First-principles data

Ga2Te3 [Fmm2, no. 42] was studied in rev-vdW-DF2, where its volume equals 28.3 Å³ per atom.

Within PET-OMat-S (machine-learned potential), CoIn6 [P4/mmm, no. 123] (uniaxial strain ε = -1% along [100]) is found to have a volume of 24.0 Å³ per atom.

Within r²SCAN, Ca2Sb2O7 [P2_1, no. 4] is found to have a volume of 12.8 Å³ per atom. Measurements on Ca2Sb2O7 (Fd-3m) find a volume of 12.27 Å³/atom (diffraction).

Within LDA, CoAg [R-3m] (+1.6% biaxial strain in the (0001) plane) is found to have a volume of 13.5 Å³ per atom.

Within GGA-PBEsol, NbV4Co [F-43m] is found to have a volume of 13.6 Å³ per atom.

Within r2SCAN+D3(BJ), XeF2 [Fm-3m] (remark: doubtful) is found to have a volume of 19.9 Å³ per atom.

RaAgSF [P4/nmm, no. 129] (uniaxial strain ε = +1.5% along [001]) was studied in GGA-PBEsol, where its volume equals 21.5 Å³ per atom.

Within HSE06, ordered CrTa0.5Nb0.5C2 [P2/m, no. 10] is found to have a volume of 10.2 Å³ per atom.

TaWSSe3 [P-3m1, no. 164] (at p = 2 GPa) was studied in SCAN+rVV10, where its volume equals 19.9 Å³ per atom.

Sc4AsSe3 [Cmmm, no. 65] (uniaxial strain ε = +3% along [010]) was studied in r²SCAN, where its volume equals 21.0 Å³ per atom.

Within rev-vdW-DF2, WV2S2Se4 [Cm] is found to have a volume of 19.0 Å³ per atom.

Pt2CuAl [P2/m, no. 10] (uniaxial strain ε = +1% along [001]) was studied in EAM (force field) (remark: doubtful: it relaxed to a cell whose proportions differ from the given one's by over 8%), where its volume equals 14.1 Å³ per atom.

Ba3W2O9 [R-3m] (at 6 GPa) was studied in HSE06, where its volume equals 13.5 Å³ per atom. Experimentally, Ba3W2O9 (R-3c) at ambient pressure has a volume of 14.77 Å³/atom (diffraction).

Ba5ZnCd5 [Amm2, no. 38] ((001)-plane biaxial strain: +1%) was studied in HSE06, where its volume equals 37.0 Å³ per atom.

delafossite AgAlO2 [R-3m, no. 166] was studied in HSE06, where its volume equals 11.0 Å³ per atom. Measurements on AgAlO2 (P63/mmc) find a volume of 11.09 Å³/atom (diffraction).

Within r²SCAN, MgPb4S5 [R-3m, no. 166] (uniaxial strain ε = -1.5% along [11-20]) is found to have a volume of 24.7 Å³ per atom.

Within PET-OMat-S (machine-learned potential), In2Ga2ZnCuO8 [Pm, no. 6] (uniaxial strain ε = +1% along [010]) is found to have a volume of 12.1 Å³ per atom.

Within LDA, Sn2Sb2O7 [C2/m, no. 12] is found to have a volume of 13.1 Å³ per atom.

Mg6FeS6O2 [I4/mmm, no. 139] was studied in r²SCAN, where its volume equals 16.5 Å³ per atom.

Within r2SCAN+rVV10, ScIr2Ga4 [R-3m, no. 166] is found to have a volume of 15.9 Å³ per atom.

Within SevenNet-0 (machine-learned potential), CdHgZnTe3 [I4mm, no. 107] (at p = 1 GPa) is found to have a volume of 27.0 Å³ per atom.

Within PBEsol+D3, CuAgF2 [Pmma, no. 51] (remark: doubtful: it relaxed to a cell whose proportions differ from the given one's by over 8%) is found to have a volume of 12.0 Å³ per atom.

Within GGA-PBEsol, MgV3N [Pm-3m] is found to have a volume of 12.4 Å³ per atom.

Al2Te3 [Imm2, no. 44] was studied in r²SCAN, where its volume equals 32.7 Å³ per atom.

Within GGA-PBEsol, Lu4AlSiNO8 [P2_1/c, no. 14] is found to have a volume of 12.7 Å³ per atom.

Within r2SCAN+rVV10, PdGa2F8 [C2/m] is found to have a volume of 11.5 Å³ per atom.

ordered Mg0.2Cd0.4Zn0.4O [I-4m2, no. 119] ((001)-plane biaxial strain: -1.6%) was studied in MACE-MPA-0 (machine-learned potential), where its volume equals 13.9 Å³ per atom.

AlNi2Cu5 [C2/m, no. 12] was studied in EAM (force field), where its volume equals 12.1 Å³ per atom.

Ta4CrMo [Amm2, no. 38] was studied in r²SCAN, where its volume equals 16.5 Å³ per atom.

Within r2SCAN+D3(BJ), In2Al2Ga2Te5Se [Cm, no. 8] (uniaxial strain ε = +4.5% along [010]) is found to have a volume of 32.2 Å³ per atom.

Within GGA-PBEsol, Gd2CN2O2 [P-3m1, no. 164] ((0001)-plane biaxial strain: +1.5%) is found to have a volume of 14.5 Å³ per atom.

Within GGA-PBEsol, HgInGa4Se8 [P-42m] (-1% biaxial strain in the (001) plane) is found to have a volume of 25.7 Å³ per atom.